Calculated properties

NbZn2Ga in P4/mmm, -0.75% uniaxial strain along [100]
functional: GGA-PBEsol
lowest optical phonon frequency at Γ (imaginary shown as negative): 149.2 cm-1

Hg2GeTe4 in I-4, +3.38% shear strain between [001] and [100]
functional: GGA-PBEsol
remark: doubtful: the gap is so narrow that the bands may be crossed or inverted
computed minimum direct energy gap: 0.028 eV
experimental value: unstrained Hg2GeTe4 (I-4): band gap 0.4 eV (polycrystal, Goldsmid-Sharp estimate from the measured Seebeck maximum)

Al5P2AsSb2 in R3m
functional: r²SCAN
volumetric mass density: 3.510 g/cm³
mean nearest-neighbour (NN) spacing: 2.454 Å
length of lattice vector a: 4.095 Å
c: 50.37 Å
average Al-site bond length (4 nearest neighbors): 2.514 Å

Mg3Co4Si4 in I-43m
functional: r²SCAN
density of states within about 0.4 eV of the Fermi energy: 0.405 states/eV per atom